Simulation summary

compound; symmetry; system; expt.; method; remark; result
Ga3B3N5As; P3m1; -2.4% biaxial strain in the (0001) plane, other dimensions held; -; DFT-PBEsol; doubtful; mean density of states in a window of roughly ±0.4 eV centred on EF 0.113 states/eV per atom
1T-HfS₂; -; under uniaxial strain of -1% in the [11̄00] direction; -; GW (G0W0 from LDA); -; theoretical Eg (direct) 2.801 eV
cubic In₃AlP₄; No. 215; +2.4% equibiaxial strain in (001); -; DFT-r2SCAN; -; "direction-averaged hole mass mh (harmonic mean) 0.245 m_0; E(ε) − E(0) 8.559 meV/atom; half-trace of the in-plane stress tensor (compression negative) 2.296 GPa"
cubic LuTl₃; No. 221; -; volume = 25.18 Å³/atom (diffraction); rSCAN; -; mean atomic volume 25.7 A^3/atom
perovskite RbMnF₃; -; -; Debye temperature = 376.6 K (perovskite (cubic), 295 K, from elastic constants, from room-temperature elastic constants, Hill average); DFT-PBEsol; -; Debye temperature derived from elastic moduli 356.4 K
tetragonal ZnSnO₂; No. 99; -; -; DFT (LDA); doubtful: it includes the strain energy of another functional's geometry; heat of formation -1.33 eV per atom
monoclinic Na₂Co₂SeO₆; No. 12; -; -; PBE+U; -; mean atomic volume 11.7 A^3/atom
cubic Sn₃PbTe₄; No. 221; -; -; DFT-PBEsol; -; heat of formation -0.33 eV per atom
trigonal Sn₃SeTe₂; No. 164; -; -; DFT-r2SCAN; -; mean atomic volume 30.4 A^3/atom
tetragonal ReMn₅Pt₂; No. 123; +3% equibiaxial strain in (001); -; DFT-PBE; doubtful; "E(ε) − E(0) 15.95 meV/atom; half-trace of the in-plane stress tensor (compression negative) 4.632 GPa"
PbSb2O6-type SrSb2O6; P-31m; -3.6% biaxial strain in the (0001) plane; unstrained SrSb2O6 (P-31m): volume = 14.35 Å³/atom (294 K, diffraction); RPBE; -; mean atomic volume 15.2 A^3/atom
InAlSn4As2; P-6m2; -; -; DFT-r2SCAN; doubtful; density of states at the Fermi energy 0.401 states/eV per atom
orthorhombic HgZn₂Se₃; No. 71; -; -; DFT-PBEsol; -; heat of formation -0.28 eV per atom
Cs6OCl4; R-3c; -1% biaxial strain in the (0001) plane; -; PET-OMat-S+D3(BJ) (machine-learned potential); -; "E(ε) − E(0) 0.595 meV/atom; half-trace of the in-plane stress tensor (compression negative) -0.255 GPa"
Se; P3221; -; Se (P21/c): volume = 28.47 Å³/atom (173 K, diffraction); rev-vdW-DF2; -; mean atomic volume 27.5 A^3/atom
InAl2P3; Imm2; on the lattice of InAl2As3; -; HSE06@PBE; -; theoretical Eg (direct) 1.908 eV